trigonal Rb2YScS4 (P-3m1, no. 164), same cell size and shape as Cs2YScS4 by G0W0+BSE → EB of the lowest-lying direct exciton 0.656 eV, energy of the first bright exciton 3.668 eV, RI at 589 nm (incl. excitons) 2.259
HfTiNbC3 (I4mm) by LDA → calculated bandgap 0.00 eV
tetragonal MgAlGaSnAs4 (I-4, no. 82), 2 GPa by MACE-MPA-0 (machine-learned potential) (remark: without LO-TO splitting) → highest optical phonon frequency at Γ 336 cm^-1
monoclinic Rb2Pb2S3 (C2/m, no. 12) by HISS → transverse wave speed cT in a polycrystalline solid 1.268 km/s, Debye characteristic temperature from elastic data 129.8 K
tetragonal CuInSn (P42/mmc, no. 131), same cell size and shape as AuInSn by HSE06 → DOS within ~0.2 eV of EF 0.413 states/eV per atom
cubic ZrCu2Hg (Fm-3m, no. 225), same cell size and shape as ZrCu2Zn by HSE06 → calculated bandgap 0.00 eV
Sc2Te3 (R-3c) by PBEsol (remark: without LO-TO splitting) → highest optical phonon frequency at Γ 267 cm^-1
rhombohedral Mg3ZnSi2O8 (R-3m, no. 166) by r2SCAN → static dielectric constant 8.6
AgZnIn2 (Amm2) by r2SCAN → DOS within ~0.2 eV of EF 0.302 states/eV per atom, mean carrier speed at the Fermi energy 12.26 10⁵ m/s, direction-averaged ωp 8.264 eV, orientation-averaged ρλ product 9.963 10⁻¹⁶ Ω m²
tetragonal WCo2Ni (P4/mmm, no. 123) by HSE06 → mean carrier speed at the Fermi energy 3.728 10⁵ m/s, VRH shear modulus G 149.0 GPa, E_Hill 384.0 GPa, elastic stiffness c11 445.8 GPa, elastic stiffness c12 222.6 GPa, elastic stiffness c13 233.9 GPa
monoclinic Sc6Tl2InS3 (C2/m, no. 12) by r2SCAN → volume per atom 21.0 Å³/atom
MoRhPt (I4mm) by r2SCAN → DOS within ~0.2 eV of EF 0.765 states/eV per atom, mean carrier speed at the Fermi energy 5.115 10⁵ m/s, direction-averaged ωp 6.868 eV, in-plane Drude plasma frequency 7.823 eV, orientation-averaged ρλ product 6.715 10⁻¹⁶ Ω m², ρλ figure of merit for basal-plane transport 5.171 10⁻¹⁶ Ω m²
trigonal NaRhS2 (P-3m1, no. 164) by WC → formation energy per atom -0.82 eV atom⁻¹
tetragonal SrPbBr2Cl2 (P-4m2, no. 115) by PBEsol → formation energy per atom -1.75 eV atom⁻¹
wurtzite BP, ε_[11-20] = +1.6%, uniaxial by CAM-B3LYP → volume per atom 11.8 Å³/atom [measured: unstrained BP (F-43m): volume 11.68 Å³/atom (diffraction)]
Mg2Zn3 (R-3m) by r2SCAN → DOS within ~0.2 eV of EF 0.355 states/eV per atom
trigonal Sn2PtSe6 (P-31m, no. 162) by rev-vdW-DF2 → formation energy per atom -0.36 eV atom⁻¹
rhombohedral BeHg2ZnTe4 (R3m, no. 160), biaxially strained by -1.2% in the (10-10) plane by PBEsol → lowest zone-centre optic mode frequency (negative when imaginary) 16.29 cm^-1
tetragonal LaRh2NiB (P4/mmm, no. 123) by vdW-DF3-opt2 → volume per atom 14.8 Å³/atom
Y3LuB4 (Cm), -1.6% biaxial strain in the (001) plane by LDA → calculated bandgap 0.00 eV
Ta2O5 (Pmmn), -3% biaxial strain in the (001) plane, other dimensions held by r²SCAN+SOC → strain-induced change in total energy 46.09 meV/atom, avg. in-plane stress (+ = tension) -18.44 GPa
tetragonal MnCo2CuN (P4/mmm, no. 123) by r2SCAN → DOS within ~0.2 eV of EF 0.566 states/eV per atom, near-EF spin polarization -56.18 %, largest on-site spin moment 3.244 μB
tetragonal CaAuZn2Si (I4mm, no. 107), uniaxially strained by -3.6% along [100], zero transverse strain by PBEsol → DOS within ~0.2 eV of EF 0.324 states/eV per atom, strain-induced change in total energy 10.68 meV/atom, σ_uniaxial (tensile > 0) -5.125 GPa
tetragonal PdAg3 (I4/mmm, no. 139) by PBEsol → DOS within ~0.2 eV of EF 0.285 states/eV per atom, direction-averaged ωp 7.286 eV, in-plane Drude plasma frequency 7.121 eV, c-axis unscreened plasma energy 7.605 eV, orientation-averaged ρλ product 10.07 10⁻¹⁶ Ω m², ρλ figure of merit for basal-plane transport 10.42 10⁻¹⁶ Ω m²
cubic MgPtPdAl (F-43m, no. 216) by r2SCAN → EPC constant λ 0.410, conduction-electron mean free path at 300 K 17.14 nm
orthorhombic Hf3SiO8 (Immm, no. 71) by HSE06 → calculated bandgap 4.41 eV
BeZn3O4 (I-42m), at 2.5 GPa by PBEsol (remark: without LO-TO splitting) → highest optical phonon frequency at Γ 690 cm^-1
Sc5Co4Ni (P4/mmm), +2.4% uniaxial strain along [100] by LDA → magnetic moment 0.04 μ_B/atom
tetragonal Zr2Cd3 (P4/nmm, no. 129), same cell size and shape as Zr2Au3 by MACE-MPA-0 (machine-learned potential) → lowest zone-centre optic mode frequency (negative when imaginary) 26.99 cm^-1
rhombohedral Ti4Mo (R-3m, no. 166) by PBEsol → volume per atom 16.2 Å³/atom
tetragonal GePb2C2Sn (I-4m2, no. 119) by AM05 → volume per atom 22.0 Å³/atom
trigonal LiHf2N3 (P-3m1, no. 164) by RPA@r²SCAN → formation energy per atom -1.62 eV atom⁻¹